First-principles data

| formula | space group | functional | volume per atom [A^3/atom] | experiment |
|---|---|---|---|---|
| YCr2NbS6 | R-3 | r2SCAN+rVV10 | 20.3 | - |
| orthorhombic As3 Pt2 Rh10 | Cmmm | r²SCAN | 15.0 | - |
| half-Heusler LiMgSb | F-43m | HSE06 | 24.0 | - |
| tetragonal Co1 Fe1 P1 | P4/nmm | PBE | 11.1 | - |
| hexagonal Mo1 Sm3 Te2 Y3 | P-62m | r²SCAN | 28.6 | - |
| orthorhombic H4 K1 Na1 Pt1 | Pmmm | r2SCANh | 15.2 | - |
| tetragonal As1 Fe1 Ti1 | P4/nmm | r²SCAN | 14.3 | - |
| layered perovskite K2La2Ti3O10 | - | r²SCAN | 13.2 | - |
| hexagonal Bi1 F6 Lu1 | P-6 | HSE06 | 14.1 | - |
| Ti3VFe2P3 | Amm2 | r²SCAN | 12.8 | - |
| tetragonal RbAuF4 (rubidium tetrafluoroaurate) | I4/mcm | r²SCAN | 19.0 | volume = 18.86 Å³/atom (diffraction) |
| hexagonal Eu1 Na1 O3 Zn1 | P6_3mc | r²SCAN | 13.7 | - |